Formula; Symmetry; Case; Method; Remark; Result; experiment
MnO2; C2/m; -; r2SCAN+U; -; V/N 15 Å3/atom; MnO2 (P42/mnm): volume 9.26 Å³/atom (diffraction)
Cs2TlGaH4; Amm2; -; DD-r2SCANH with spin-orbit coupling; -; calculated band gap E_g 1.3 eV; -
Gd2InGe2; P4/mbm, No. 127; -; r²SCAN; -; incompressibility 69 GPa; -
NaNiInF6; P312; -; r2SCAN+U; the magnetic order is undecided; magnetic moment 0.2 Bohr magnetons per atom; -
LiAg5I6; P3m1; -; r2SCAN+rVV10; -; V/N 32 Å3/atom; -
LuGaN2; P3m1; -; G0W0 with the Wannier-Mott model (from r2SCAN); with the Wannier-Mott model standing in for that equation; calculated optical band gap (G0W0-BSE) 2.90 eV; -
ordered Cs0.5K0.5HgI3; C2221, No. 20; -; GGA-PBE; -; "ρ 2.41 g/cm^3; E_hull (compound itself excluded from the hull) 35 meV/atom; atomisation energy per atom 1.77 eV atom⁻¹"; -
nickel(II) aluminate; Imma, No. 74; -; r2SCAN+U; -; V/N 9 Å3/atom; -
La2TiH2O4; I4/mmm, No. 139; -; r²SCAN; -; "ρ 5.81 g/cm^3; atomisation energy per atom 5.87 eV atom⁻¹"; -
LiLaTi2O6; R3, No. 146; -; HSE; -; calculated band gap E_g 5.3 eV; -
manganese(II) chromate; P21/c, No. 14; -; r²SCAN; -; formation enthalpy -2.1 eV atom⁻¹; -
lead cobalt tungstate; C2/m, No. 12; -; r2SCAN+U; -; formation enthalpy -1.7 eV atom⁻¹; -
NaU3O8; P-62m, No. 189; -; r2SCAN+rVV10; -; calculated band gap E_g 1.1 eV; -
BaNiAs; P63/mmc, No. 194; -; GGA-PBEsol; -; magnetic moment 0.0 Bohr magnetons per atom; -
Rb3Fe4Cl12; R-3; -; r2SCAN+U+rVV10; -; calculated band gap E_g 1.6 eV; -
Co(OH)3; P1; -; r2SCAN+U+rVV10; -; formation enthalpy -1.1 eV atom⁻¹; Co(OH)3 (phase not stated): formation enthalpy -1.082 eV/atom (298 K)
Fr4TlIBr4; R3m, No. 160; -; r²SCAN; -; "ρ 6.03 g/cm^3; E_hull (compound itself excluded from the hull) 26 meV/atom"; -
CsRbSe3; Cmc21, No. 36; -; HSE; -; calculated band gap E_g 1.7 eV; -
BaAl2; P4/nmm, No. 129; -; r²SCAN; -; V/N 29 Å3/atom; -
Gd2Ga9; P-62m, No. 189; -; r²SCAN; -; "modulus of rigidity (G) 24 GPa; Young modulus 65 GPa"; -
MgTiSCl3; Pc, No. 7; bands: r2scan; r²SCAN; -; "frontier d-electron bandwidth W 1.21 eV; magnitude of the largest tight-binding hopping matrix element of the frontier d bands 0.259 eV; electronic dimensionality from the connectivity of the dominant hopping integrals 2; variation in orbital energy among the frontier d orbitals 0.19 eV"; -
CaMoO3; Imma, No. 74; -; r²SCAN; -; V/N 12 Å3/atom; CaMoO3 (Pnma): volume 11.84 Å³/atom (diffraction)
RbMo3O8; P-3m1, No. 164; -; r²SCAN; -; "ρ 3.84 g/cm^3; E_hull (compound itself excluded from the hull) 37 meV/atom; atomisation energy per atom 5.50 eV atom⁻¹"; -
Na3VO4·3H2O; R3, No. 146; -; r²SCAN; -; formation enthalpy -1.7 eV atom⁻¹; -